Relaxed structures from a DFT study of interstitial Ag in SiO2 (P3221)

They can include metastable forms and reference structures, such as a clean host or a free molecule. Learned potentials proposed many of the starting structures, and made any amorphous part.

A periodic cell (AgO48Si24, charge +1), relaxed in r2SCAN:
73
Lattice="-4.9196 -8.521 0 -9.8392 0 0 0 0 -10.8317" pbc="T T T"
Si -8.519 -6.284 -10.793
Si -13.227 -6.054 -10.771
Si -1.329 -2.185 -10.8
Si -6.055 -2.046 -10.827
O -6.991 -6.149 -10.268
O -9.694 -1.748 -10.267
O -4.638 -1.901 -10.09
O -11.853 -5.755 -10.022
O -7.195 -2.454 -9.768
O -4.489 -6.685 -9.733
O -9.462 -6.714 -9.556
O -2.2 -2.655 -9.549
Si -5.979 -6.552 -9.063
Si -8.635 -2.206 -9.101
Si -10.908 -6.443 -8.892
Si -3.638 -2.313 -8.896
O -6.433 -7.978 -8.454
O -11.556 -7.831 -8.395
O -9.139 -3.577 -8.427
O -4.14 -3.645 -8.163
O -8.554 -1.049 -7.983
O -5.999 -5.451 -7.895
O -3.501 -1.087 -7.861
O -10.82 -5.424 -7.65
Si -12.512 -8.49 -7.268
Si -7.43 -8.483 -7.266
Si -5.163 -4.313 -7.113
Si -9.918 -4.184 -7.148
O -8.288 -7.231 -6.719
O -13.442 -7.37 -6.573
O -6.201 -3.213 -6.555
O -10.846 -3.058 -6.472
O -8.863 -4.734 -6.05
O -6.672 -0.657 -6.137
O -1.648 -0.553 -6.033
O -4.312 -4.95 -5.898
Si -8.417 -6.182 -5.499
Si -6.158 -2.022 -5.46
Si -3.674 -6.324 -5.343
Si -1.137 -1.917 -5.34
O -4.634 -1.853 -4.955
O -12.041 -6.045 -4.748
O -7.011 -6.02 -4.722
O -9.557 -1.628 -4.63
O -9.497 -6.744 -4.445
O -4.616 -6.923 -4.155
O -7.075 -2.391 -4.18
O -2.182 -2.418 -4.209
Si -10.903 -6.518 -3.712
Si -3.707 -2.287 -3.713
Si -6.079 -6.6 -3.551
Si -8.512 -2.126 -3.508
O -11.303 -7.934 -3.044
O -4.196 -3.675 -3.05
O -6.718 -7.958 -2.889
O -9.02 -3.484 -2.818
O -3.828 -1.129 -2.577
O -10.772 -5.431 -2.532
O -8.373 -0.966 -2.359
O -5.921 -5.531 -2.339
Si -12.17 -8.446 -1.807
Si -9.945 -4.284 -1.775
Si -5.041 -4.275 -1.813
Si -2.882 -0.081 -1.84
O -6.004 -3.159 -1.167
O -8.608 -7.422 -1.119
O -12.945 -7.176 -1.112
O -11.036 -3.299 -1.108
Ag -5.142 -8.097 -0.909
O -4.012 -4.765 -0.654
O -2.034 -0.879 -0.674
O -6.381 -0.608 -0.652
O -9.004 -4.893 -0.611

A periodic cell (AgO48Si24, charge +1), relaxed in r2SCAN:
73
Lattice="-4.9196 -8.521 0 -9.8392 0 0 0 0 -10.8317" pbc="T T T"
Si -8.497 -6.294 -10.802
O -7.013 -6.026 -10.216
O -11.841 -5.792 -10.153
O -9.738 -2.108 -10.178
O -4.7 -1.748 -10.16
O -7.171 -2.542 -9.772
O -4.495 -6.448 -9.674
O -9.478 -6.739 -9.599
O -2.35 -2.795 -9.65
Si -10.94 -6.47 -8.975
Si -6.005 -6.414 -9.02
Si -8.587 -2.381 -9.038
Si -3.723 -2.26 -8.983
O -6.369 -7.901 -8.483
O -11.617 -7.846 -8.476
O -8.958 -3.735 -8.273
O -4.342 -3.509 -8.204
O -8.562 -1.107 -8.039
O -3.434 -1.039 -7.982
O -6.078 -5.389 -7.799
O -10.865 -5.449 -7.73
Si -12.543 -8.511 -7.322
Si -7.379 -8.465 -7.326
Si -9.934 -4.29 -7.105
Si -5.205 -4.247 -7.069
O -8.247 -7.238 -6.749
O -13.478 -7.391 -6.632
O -10.857 -3.092 -6.556
O -6.238 -3.225 -6.382
O -6.678 -0.646 -6.191
O -1.613 -0.578 -6.11
O -4.214 -4.907 -5.981
O -9.029 -4.875 -5.904
Si -8.447 -6.309 -5.444
Si -3.646 -6.311 -5.419
Si -1.127 -1.95 -5.419
Si -6.162 -1.948 -5.394
O -11.987 -6.101 -4.856
O -4.63 -1.734 -4.935
O -9.536 -1.685 -4.727
O -7.064 -6.104 -4.645
O -9.518 -7.015 -4.46
O -2.171 -2.431 -4.286
O -4.586 -6.847 -4.209
O -7.067 -2.242 -4.091
Si -10.917 -6.63 -3.771
Si -3.669 -2.227 -3.735
Si -6.022 -6.596 -3.516
Si -8.563 -2.102 -3.513
O -4.207 -3.612 -3.109
O -11.467 -7.958 -3.04
O -9.022 -3.494 -2.857
O -6.519 -7.967 -2.8
O -10.708 -5.513 -2.635
O -3.676 -1.103 -2.568
O -5.908 -5.461 -2.363
O -8.579 -0.944 -2.357
Si -9.936 -4.353 -1.856
Si -5.054 -4.186 -1.864
Si -12.393 -8.406 -1.82
Si -2.691 -0.104 -1.801
O -13.177 -7.115 -1.166
O -11.086 -3.429 -1.191
O -6.018 -3.053 -1.241
O -8.457 -7.477 -1.069
O -9.007 -4.942 -0.676
O -4.019 -4.629 -0.684
O -1.883 -0.964 -0.658
O -6.635 -0.563 -0.623
Ag -4.875 -8.44 -0.007
Si -3.437 -5.951 -0.004
Si -1.374 -2.376 -0.004
Si -6.125 -1.983 -0.037

A periodic cell (AgO48Si24, atomic moments summing to 0.6 μB), relaxed in r2SCAN:
73
Lattice="-4.9196 -8.521 0 -9.8392 0 0 0 0 -10.8317" pbc="T T T"
Si -8.492 -6.251 -10.761
Si -13.273 -6.084 -10.784
Si -1.331 -2.226 -10.823
Si -6.06 -2.084 -10.816
O -9.704 -1.784 -10.278
O -7.015 -6.024 -10.142
O -4.647 -1.987 -10.068
O -11.899 -5.691 -10.03
O -7.207 -2.465 -9.752
O -9.502 -6.668 -9.571
O -4.427 -6.58 -9.568
O -2.18 -2.719 -9.55
Si -8.655 -2.205 -9.108
Si -5.962 -6.535 -9.017
Si -10.955 -6.394 -8.923
Si -3.615 -2.376 -8.9
O -6.425 -7.986 -8.463
O -11.584 -7.795 -8.425
O -9.158 -3.56 -8.401
O -4.116 -3.687 -8.127
O -8.566 -1.035 -7.998
O -3.476 -1.129 -7.886
O -6.005 -5.486 -7.789
O -10.857 -5.406 -7.65
Si -12.517 -8.474 -7.295
Si -7.427 -8.507 -7.294
Si -5.143 -4.336 -7.068
Si -9.937 -4.187 -7.135
O -8.319 -7.27 -6.768
O -13.434 -7.376 -6.552
O -6.172 -3.213 -6.537
O -10.849 -3.074 -6.417
O -6.649 -0.655 -6.192
O -8.87 -4.764 -6.068
O -1.646 -0.564 -6.053
O -4.271 -4.943 -5.852
Si -8.41 -6.219 -5.546
Si -6.143 -1.999 -5.471
Si -3.659 -6.336 -5.316
Si -1.143 -1.904 -5.312
O -4.627 -1.811 -4.955
O -6.982 -6.051 -4.826
O -12.022 -6.078 -4.723
O -9.562 -1.604 -4.61
O -9.483 -6.792 -4.489
O -7.078 -2.356 -4.205
O -2.195 -2.378 -4.18
O -4.613 -6.934 -4.144
Si -10.865 -6.568 -3.712
Si -3.724 -2.227 -3.683
Si -6.102 -6.612 -3.592
Si -8.502 -2.105 -3.498
O -11.27 -7.982 -3.05
O -6.836 -7.963 -3.042
O -4.214 -3.624 -3.041
O -9 -3.481 -2.84
O -10.685 -5.469 -2.555
O -3.859 -1.066 -2.566
O -6.024 -5.443 -2.469
O -8.34 -0.976 -2.338
Si -12.137 -8.461 -1.784
Si -9.903 -4.3 -1.79
Si -5.085 -4.28 -1.849
Si -2.835 -0.062 -1.826
O -6.046 -3.185 -1.163
O -8.546 -7.401 -1.071
O -12.784 -7.157 -1.087
O -11.017 -3.352 -1.121
Ag -5.264 -7.883 -0.9
O -4.066 -4.806 -0.703
O -2.122 -1.007 -0.698
O -8.954 -4.871 -0.618
O -6.339 -0.645 -0.645

A periodic cell (AgO48Si24, charge +2, atomic moments summing to 1 μB), relaxed in r2SCAN:
73
Lattice="-4.9196 -8.521 0 -9.8392 0 0 0 0 -10.8317" pbc="T T T"
Si -8.575 -6.275 -10.821
O -11.967 -5.837 -10.172
O -9.571 -2.077 -10.16
O -4.671 -1.723 -10.186
O -7.17 -5.872 -10.119
Ag -9.496 -0.004 -9.931
O -9.589 -6.805 -9.679
O -4.651 -6.449 -9.698
O -7.047 -2.693 -9.69
O -2.25 -2.656 -9.744
Si -11.027 -6.512 -9.021
Si -6.161 -6.298 -8.968
Si -8.463 -2.541 -8.979
Si -3.656 -2.252 -9.044
O -11.731 -7.888 -8.534
O -6.451 -7.818 -8.451
O -8.973 -3.872 -8.292
O -4.205 -3.58 -8.329
O -8.492 -1.23 -7.993
O -3.423 -1.078 -7.97
O -10.929 -5.51 -7.765
O -6.065 -5.293 -7.751
Si -7.418 -8.489 -7.276
Si -7.579 -0.045 -7.275
Si -9.992 -4.374 -7.111
Si -5.037 -4.217 -7.102
O -8.332 -7.32 -6.663
O -13.509 -7.502 -6.615
O -10.872 -3.126 -6.612
O -5.943 -3.123 -6.37
O -6.561 -0.618 -6.184
O -4.033 -4.949 -6.085
O -1.555 -0.605 -6.146
O -9.106 -4.944 -5.898
Si -10.92 -1.988 -5.459
Si -13.424 -6.362 -5.449
Si -8.475 -6.338 -5.38
Si -6.004 -1.884 -5.343
O -11.911 -6.272 -4.907
O -9.457 -1.764 -4.824
O -4.535 -1.545 -4.767
O -7.027 -6.079 -4.728
O -9.457 -6.985 -4.265
O -2.105 -2.449 -4.302
O -4.54 -6.766 -4.211
O -6.989 -2.254 -4.123
Si -10.925 -6.64 -3.687
Si -3.552 -2.19 -3.65
Si -6.002 -6.54 -3.572
Si -8.503 -2.163 -3.583
O -4.183 -3.583 -3.131
O -6.471 -7.924 -2.885
O -8.946 -3.575 -2.942
O -11.481 -7.902 -2.84
O -10.86 -5.396 -2.667
O -5.953 -5.4 -2.421
O -3.412 -1.206 -2.368
O -8.592 -1.02 -2.422
Si -9.954 -4.306 -1.929
Si -5.074 -4.153 -1.92
Si -12.502 -8.481 -1.755
Si -2.498 -0.038 -1.755
O -10.982 -3.231 -1.279
O -6.01 -3.016 -1.268
O -8.341 -7.447 -1.064
O -13.416 -7.298 -1.034
O -9.125 -4.947 -0.701
O -4.057 -4.656 -0.737
O -1.533 -0.709 -0.578
O -6.818 -0.641 -0.495
Si -11.079 -2.228 -0.061
Si -3.545 -5.986 -0.05
Si -6.109 -2.016 -0.01
